compound  space group  system  method  volume [Å³/atom]  experiment
TaTi2MgO6  R3, #146  -0.8% isotropic strain within the (0001) plane  PET-OMat-S (machine-learned potential)  10.9  -
α-cristobalite SiO2  -  -  rSCAN  14.3  volume 14.11 Å³/atom (10 K, diffraction)
NiAs-type MgTe  -  +4.5% isotropic strain within the (0001) plane  DFT-LDA  27.2  unstrained MgTe (P63mc): volume 33.00 Å³/atom (diffraction)
Pb5SSe2Te2  R-3m, #166  R-3m ordering, 14% unlike pairs  DFT (PBEsol)  29.7  -